DFT results

## pyrite-type OsSe2
DFT-PBE results
volume per atom: 18.1 Å³ per atom
expt.: volume = 17.52 Å³/atom (diffraction)

## tetragonal potassium lithium telluride KLiTe [P4/nmm, No. 129], under uniaxial strain of +1% in the [001] direction
DFT (LDA) results
volume per atom: 27.7 Å³ per atom
expt.: unstrained KLiTe (P4/nmm): volume = 30.12 Å³/atom (diffraction)

## α-Hf
DFT-PBE results
volume per atom: 22.8 Å³ per atom
expt.: volume = 22.35 Å³/atom (diffraction)

## tetragonal hafnium zirconium titanium nitride HfZrTi2N4 [P4/mmm, No. 123]
MACE-MPA-0 (machine-learned potential) results
volume per atom: 10.9 Å³ per atom

## tetragonal iridium sulfide IrS2 [P4_2/mnm, No. 136]
PET-MAD-S 1.6 (machine-learned potential) results
volume per atom: 17.6 Å³ per atom
expt.: IrS2 (Pnma): volume = 16.54 Å³/atom (diffraction)

## W
DFT-r2SCAN results
volume per atom: 15.9 Å³ per atom
expt.: volume = 15.85 Å³/atom (diffraction)

## tetragonal vanadium tantalum niobium carbide V2TaNbC4 [P4/mmm, No. 123]
DFT-PBE results
volume per atom: 10.3 Å³ per atom

## trigonal zirconium tungsten carbide ZrWC [P3m1, No. 156]
DFT-PBE results
volume per atom: 14.5 Å³ per atom

## hexagonal BCLi [P6_3/mmc, No. 194], 12 GPa
PBE+D3 results
volume per atom: 6.9 Å³ per atom

## cubic H3IK4 [Pm-3m, No. 221]
DFT-PBEsol results
volume per atom: 31.8 Å³ per atom

## hexagonal Be [P6_3/mmc, No. 194], biaxially strained by +1.5% in the (10-10) plane
DFT-PBE results
volume per atom: 8.1 Å³ per atom
expt.: unstrained Be (P63/mmc): volume = 8.11 Å³/atom (diffraction)

## rhombohedral CNNaO [R3m, No. 160], biaxially strained by +1% in the (11-20) plane
AM05 results
volume per atom: 15.0 Å³ per atom
expt.: unstrained CNNaO (R3m): volume = 13.93 Å³/atom (diffraction)

## tetragonal tantalum niobium phosphide TaNbP2 [P4/mmm, No. 123]
optB88-vdW results
volume per atom: 16.4 Å³ per atom

## D022 Al3V [I4/mmm, No. 139]
PET-MAD-S 1.6 (machine-learned potential) results
volume per atom: 14.4 Å³ per atom

## rhombohedral hafnium vanadium nitride HfVN2 [R3m, No. 160]
DFT-PBEsol results
volume per atom: 12.5 Å³ per atom

## alpha-AlH3, biaxially strained by +1% in the (10-10) plane
DFT (LDA) results
volume per atom: 7.8 Å³ per atom
expt.: unstrained AlH3 (Pnnm): volume = 9.52 Å³/atom (293 K, diffraction)

## trigonal MgSSeZn [P3m1, No. 156], 6 GPa
PET-MAD-S 1.6+D3(BJ) (machine-learned potential) results
volume per atom: 20.6 Å³ per atom

## tetragonal O4SiSn [I-4, No. 82], under uniaxial strain of -2.4% in the [001] direction
DFT-r2SCAN results
volume per atom: 17.8 Å³ per atom

## tetragonal Ti2WRu3 intermetallic [P4/mmm, No. 123]
DFT-PBE results
volume per atom: 14.7 Å³ per atom

## A15 V3Ge [Pm-3n]
PET-OMat-S (machine-learned potential) results
volume per atom: 13.5 Å³ per atom
expt.: volume = 13.61 Å³/atom (diffraction)

## rhombohedral potassium zinc phosphide K4ZnP2 [R-3m, No. 166]
DFT (LDA) results
volume per atom: 31.5 Å³ per atom
expt.: volume = 34.53 Å³/atom (diffraction)

## ε-H2Ti [I4/mmm, No. 139]
DFT (LDA) results
volume per atom: 6.8 Å³ per atom
expt.: volume = 7.25 Å³/atom (diffraction)

## trigonal scandium indium aluminum nitride ScInAlN3 [P3m1, No. 156]
DFT-PBEsol results
volume per atom: 10.7 Å³ per atom

## rock-salt SeY, biaxially strained by -2% in the (001) plane
DFT-PBE results
volume per atom: 23.1 Å³ per atom
expt.: unstrained SeY (Fm-3m): volume = 23.76 Å³/atom (diffraction)